Simulation summary

Formula, Symmetry, measured, Theory, Remark, Formation energy [eV/atom]
Cs₃As, "P6₃cm, #185", -, BLYP, -, -0.3
fergusonite LaNbO₄, "C2/c, #15", -, r²SCAN+rVV10, -, -3.5
ZrSe₃, "P2₁/m, #11", -, HSE06+D3, -, -1.3
Cs₂AgSbCl₆ double perovskite, -, -, vdW-DF2, -, -1.6
KSbSe₂, "P1̄, #2", -, LAK, it relaxed far from the starting structure, -0.8
alpha-MnS, Fm-3m, "formation enthalpy = -213.8 kJ/mol, or -1.108 eV/atom (alabandite, 298.15 K)", DFT-PBEsol, -, -0.5
Pd₂In₃, "P3̄m1, #164", "formation enthalpy = -285 kJ/mol (at 300 K, by direct drop calorimetry)", PBE+D3, -, -0.5
MnAl₂O₄ spinel, "Fd3̄m, #227", "formation enthalpy = -501.4 kcal/mol (spinel, 298 K)", B3LYP, -, -3.0
BaMn2As2, I4/mmm, -, vdW-DF-cx, -, -0.7
SnP2S6, R3, -, HSEsol, -, -0.3
full-Heusler Ni2HfSn, Fm-3m, -, "HSE06, corrected for spin-orbit coupling", -, -0.6
cubic Hf₃N₄, "I4̄3d, #220", -, r²SCAN+D4, -, -1.9
TmAu₃, "Pmmn, #59", -, LAK, -, -0.7
ErCl₃, "C2/m, #12", "formation enthalpy = -998.7 kJ/mol, or -2.588 eV/atom (298 K)", MS2, -, -2.4
sillenite-type Bi₁₂GeO₂₀, -, -, DFT-r2SCAN, -, -1.4
L12 ScAl3, Pm-3m, "formation enthalpy = -174 kJ/mol (L12 ordered cubic, 300 K)", "PET-OMATPES (a learned potential that was trained on r²SCAN), at its own relaxed structure and not DFT's", -, -0.5